DFT results

crystal; space group; case; theory; remark; result; experiment
CuAu-ordered GaAlN2; P-4m2; (110) in-plane biaxial strain of -1.5%; PBE+D3(BJ); -; atomic volume 11.1 Å3/atom; -
rhombohedral F3 In1; R-3c; at 10 gigapascals; r²SCAN; -; "a-axis length 4.828 Å; ρ 5.831 g cm⁻³; average nearest-neighbor distance 2.052 Å; minimum distance from F to its nearest neighbors 2.052 Å; maximum first-shell F–neighbour separation r_max 2.052 Å; volumetric strain -16.23 %"; "F3 In1 (VF3 type, R-3c) at ambient pressure: a = 5.419, c = 14.43 Å; F3 In1 (hexagonal, R-3c) at ambient pressure: density = 4.39 g/cm³ (298 K)"
tetragonal Al1 Co2 Ti1; P4/mmm; (001) in-plane biaxial strain of -1%; SevenNet-l3i5 (machine-learned potential); -; atomic volume 12.4 Å3/atom; -
cubic perovskite BaMoO3; Pm-3m; at 4 GPa; GGA-PBEsol; -; "a-axis length 3.985 Å; ρ 7.378 g cm⁻³; average nearest-neighbor distance 2.158 Å; minimum distance from Ba to its nearest neighbors 2.818 Å; maximum first-shell Ba–neighbour separation r_max 2.818 Å; volumetric strain -1.923 %"; BaMoO3 (perovskite type, Pm-3m) at ambient pressure: a = 4.04 Å, density = 7.079 g/cm³ (X-ray cell volume)
zinc-blende CdSe; F-43m; -; SevenNet-l3i5 (machine-learned potential); -; atomic volume 29.9 Å3/atom; CdSe (P63mc): volume = 28.05 Å³/atom (diffraction)
orthorhombic Fe3 Ge6 Lu1 Y2; Cmmm; -; GGA-PBE; -; net magnetic moment μ 0.37 μB per atom; -
trigonal Ca1 Li2 O4 Sn1; P-3m1; -; GGA-PBE; doubtful; DOS within ~0.2 eV of EF 0.147 states/eV per atom; -
inverse Heusler Mn2CoSi; F-43m; -; WC; -; "DOS within ~0.2 eV of EF 0.768 states/eV per atom; average Fermi velocity 1.345 10⁵ m/s; spin polarisation near the Fermi level 99.17 %; largest single-site spin moment (m_max) 2.525 μB"; -
trigonal Al1 In1 Sb2; P3m1; (0001) in-plane biaxial strain of -1.2%; GGA-PBE; -; wavenumber of the lowest-lying optical phonon at the Brillouin zone centre (negative if imaginary) 37.71 cm⁻¹; -
orthorhombic Si7 Sn1; Amm2; -; CHGNet 0.3.0 (machine-learned potential); -; wavenumber of the lowest-lying optical phonon at the Brillouin zone centre (negative if imaginary) 38.77 cm⁻¹; -
orthorhombic Mg2 O5 Zn3; Imm2; uniaxial strain ∥ [100]: +2%; rigid-ion Morse (force field); -; "elastic strain energy 1.227 meV atom⁻¹; σ (uniaxial, tension positive) 1.605 GPa"; -
Sc2GaAlO6; R3; -; MACE-MPA-0 (machine-learned potential); -; "arithmetic mean of the Voigt and Reuss shear moduli 87.39 GPa; Young's modulus E in the Hill approximation 224.7 GPa; second-order elastic constant C11 336.1 GPa; second-order elastic constant C12 156.0 GPa; second-order elastic constant C13 97.03 GPa; second-order elastic constant C33 240.9 GPa"; -